Computed values

We ran rVV10 on TiMo (Cmmm) and found that its V/N is 16 Å3/atom. We ran GGA-PBE on TaNbN2 (P3m1) and found that its density of states within about 0.2 eV of the Fermi energy is 0.254 states/eV per atom and its Fermi velocity averaged over the Fermi surface is 3.282 10⁵ m/s. When W2SSe3 (P-6m2) (uniaxial strain ε = -2% along [11-20]) is calculated with PET-MAD-S 1.6+D3(BJ) (machine-learned potential), the V/N is 20 Å3/atom. When AlN (P-6m2) is calculated with rVV10, the wavenumber of the lowest-lying optical phonon at the Brillouin zone centre (negative if imaginary) is -116.8 cm-1. We ran revPBE on an isolated sheet of ReSSe and found that its density of states within about 0.2 eV of the Fermi energy is 0.913 states/eV per atom. When GeSi5C6 (P31m) is calculated with PBE0@PBE, the theoretical band-gap energy is 3.9 eV. We ran GGA-PBEsol on an isolated sheet of HfS2 and found that its valence band maximum below the vacuum level is 6.4 eV. We ran GGA-PBEsol on Sc2InN3 (C2/m) (applied [010]–[001] shear of +3.6%) and found that its energy relative to the unstrained structure is 5.883 meV per atom and its shear component of the stress tensor is 4.479 GPa. When NaAgH2O2 (Pma2) is calculated with GGA-PBEsol, the formation energy from the elements is -0.9 eV/atom. We ran GGA-PBEsol on NaPbI3 (Pm-3m) and found that its formation energy from the elements is -0.8 eV/atom. As measured, unstrained PdSeS (alloy, Pbca) has a band gap of 0.65 eV. When PdSeS (Pca21) (-0.8% biaxial strain in the (001) plane) is calculated with r2SCAN+rVV10 (remark: doubtful: so small a gap may close between the k-points), the theoretical band-gap energy is 0.1 eV. We ran LDA on Ga2STe2 (R3m) and found that its electronic DOS g(E_F) is 0.395 states/eV per atom.